Computed values

(10-10)-oriented wurtzite gallium(III) phosphide surface (space group P6_3mc, #186), thickness t = 13.4 Å
functional: PBE+D3(BJ)
computed Eg: 1.4 eV
experiment: GaP (wurtzite, P63mc): band gap 2.13 eV (nanostructure, 4 K)

trigonal ordered Ga0.5Al0.5Sb (space group P3m1, #156)
functional: DFT (PBE)
computed Eg: 0.2 eV

(100)-oriented tetragonal LaFe2Si2 surface (space group I4/mmm, #139), thickness t = 4.1 Å
functional: DFT-LDA
remark: doubtful
computed Eg: 0.0 eV

(001)-oriented monoclinic zirconium oxide surface (space group P2_1/c, #14), thickness t = 7.8 Å
functional: revPBE
computed Eg: 4.0 eV
experiment: bulk ZrO2 (P21/c): band gap 5.5 eV

(11-20)-oriented ferroelectric lithium tantalate surface, thickness t = 5.2 Å
functional: HSE06 hybrid DFT
computed Eg: 5.4 eV
experiment: bulk LiTaO3 (R3c): band gap 4.7 eV

KYS2 (space group R-3m), (11-20) surface, 4.1 Å film
functional: HSE06 hybrid DFT
computed Eg: 4.0 eV
experiment: KYS2 (R-3m): band gap 4.01 eV (doped, band edge in photoluminescence excitation)

trigonal ordered In0.25Al0.75N (space group P3m1, #156)
functional: HSE06@PBE
computed Eg: 2.6 eV

L12 Pd3Fe (space group Pm-3m)
functional: DFT (PBEsol)
computed Eg: 0.0 eV
experiment: band gap 0 eV (a metal, no gap)

tetragonal ordered Zn0.25Cd0.75Se (space group I-42m, #121)
functional: PBE+D3(BJ)
computed Eg: 0.7 eV

tetragonal ordered Mg0.5Cd0.5Te (space group I-42d, #122)
functional: PBE0@PBE
computed Eg: 3.0 eV

ZnSnI2Br4, two-dimensional (2D) nanosheet
functional: HSE06@PBE
computed Eg: 2.5 eV

WMoGe2, (10-10) film, about 8 Å thick, with P for the outermost Ge
functional: DFT (PBEsol)
computed Eg: 0.0 eV

α-silver gallium oxide (space group R-3m, #166)
functional: PBEsol+D3
computed Eg: 0.6 eV
experiment: band gap 2.5 eV (3-layer polytype, powder, diffuse reflectance)

rhombohedral ordered GaSe0.5S0.5 (space group R3m, #160)
functional: PBE+D3
computed Eg: 1.0 eV

diamond cubic Si (space group Fd-3m), (110) surface, 3.9 Å film, hydrogen-capped
functional: HSE06@PBE
computed Eg: 2.9 eV
experiment: bulk Si (diamond structure, Fd-3m): band gap 1.11 eV

(0001)-oriented hexagonal Au2InGa2 surface (space group P6_3/mmc, #194), thickness t = 6.6 Å
functional: r2SCAN meta-GGA
computed Eg: 0.0 eV